First-principles data

ordered Zn0.5Hg0.5Se0.5Te0.5 (Pmm2)
functional: rSCAN
remark: doubtful: it includes the strain energy of another functional's geometry
E_f: -0.45 eV atom⁻¹

In4SSe5, sheet
functional: PET-OMat-S (machine-learned potential)
E_f: -0.49 eV atom⁻¹

C1 N2 Nb2 W1 (I4mm)
functional: DFT-PBEsol
E_f: -0.64 eV atom⁻¹

ordered Ge0.5Sn0.5BrI (R3m)
functional: DFT (LDA)
E_f: -0.97 eV atom⁻¹

Mn1 Pt1 Sb1 (I-4m2)
functional: DFT-PBEsol
remark: not the ground state
E_f: -0.24 eV atom⁻¹

Ga5 In2 P7 (R3m)
functional: PET-OMAD-S+D3(BJ) (machine-learned potential)
E_f: -0.29 eV atom⁻¹

H1 Li1 O6 V2 (R3)
functional: DFT-PBEsol
remark: doubtful: it includes the strain energy of another functional's geometry
E_f: -1.99 eV atom⁻¹

ordered Sn0.5Ge0.5Te0.5Se0.5 (P1)
functional: DFT (r2SCAN)
remark: doubtful: it includes the strain energy of another functional's geometry
E_f: -0.20 eV atom⁻¹

Ba3 Hf1 Nb2 O9 (P4/mmm)
functional: SevenNet-l3i5 (machine-learned potential)
E_f: -2.96 eV atom⁻¹

Hf1 Mo1 N3 Ru1 (I4mm)
functional: revPBE
remark: doubtful: it includes the strain energy of another functional's geometry
E_f: -0.22 eV atom⁻¹

Pb2HfTiO6 (P4mm)
functional: DFT-PBEsol
E_f: -2.56 eV atom⁻¹

Al4 F3 N3 (C2)
functional: DFT-PBEsol
E_f: -2.02 eV atom⁻¹

ordered GeZr0.5Ti0.5O3 (P4/mmm)
functional: SevenNet-0 (machine-learned potential)
E_f: -1.96 eV atom⁻¹

B1 Mn6 W6 (Fd-3m)
functional: DFT-PBE
E_f: -0.07 eV atom⁻¹

Al1 In1 O3 (R3m)
functional: DFT-PBE
E_f: -2.19 eV atom⁻¹

Ge1 Mg3 O6 Zn2 (P1)
functional: DFT-PBEsol
E_f: -1.98 eV atom⁻¹

Ba1 Eu1 O6 Ti2 (P4/mmm)
functional: DFT-PBEsol
E_f: -3.27 eV atom⁻¹

TaNbC2 (P4/mmm)
functional: PET-OMAD-S (machine-learned potential)
E_f: -0.66 eV atom⁻¹

Ga1 Te4 V1 (P-6m2)
functional: PBE+D3(BJ)
E_f: -0.08 eV atom⁻¹

Ba2HfVS6 (P-3m1)
functional: PET-OMat-S (machine-learned potential)
E_f: -1.57 eV atom⁻¹

Ge3Si3N8 (P-6)
functional: DFT-PBE
remark: doubtful
E_f: -0.49 eV atom⁻¹

As1 Cr1 P1 Sc2 (Pnma)
functional: DFT-PBE
E_f: -0.90 eV atom⁻¹

Ag3BO3 (R32)
functional: SevenNet-0 (machine-learned potential)
E_f: -0.91 eV atom⁻¹

Ge2Bi2Te5 (Cm)
functional: PET-MAD-S 1.6 (machine-learned potential)
E_f: -0.11 eV atom⁻¹
experiment: Ge2Bi2Te5 (P-3m1): formation enthalpy = -210 kJ/mol, or -0.2418 eV/atom (powder, 298 K, EMF of concentration cells)